DFT results

Calculations on Mg4TiSiO8 [F-43m] with GGA-PBEsol yield a cell volume per atom of 10.0 Å³ per atom.
Calculations on tetragonal SrPbZr2O6 [I-42m, tetragonal] ((001) plane strained biaxially by +3%) with MACE-MPA-0 (machine-learned potential) yield a cell volume per atom of 15.2 Å³ per atom.
Calculations on α-trisilicon tetranitride ((0001) plane strained biaxially by +2.4%) with GFN1-xTB (tight binding) yield a cell volume per atom of 11.8 Å³ per atom. Measurements on unstrained Si3N4 (P31c) find a volume of 10.49 Å³/atom (diffraction).
Calculations on cubic Cu2AuSn [Fm-3m, cubic] with WC yield a cell volume per atom of 15.5 Å³ per atom.
Calculations on tetragonal BNO4 [I-4, tetragonal] with SevenNet-0+D3(BJ) (machine-learned potential) yield a cell volume per atom of 8.5 Å³ per atom.
With GGA-PBEsol, we obtain for Pd6Ge2Si [P-6] (+1.5% biaxial strain in the (0001) plane) a cell volume per atom of 14.5 Å³ per atom.
Calculations on LaFe2P2 [I4/mmm] with GGA-PBEsol yield a cell volume per atom of 15.3 Å³ per atom.
With PET-OMat-S+D3(BJ) (machine-learned potential), we obtain for Al2NP [R3m] a cell volume per atom of 14.8 Å³ per atom.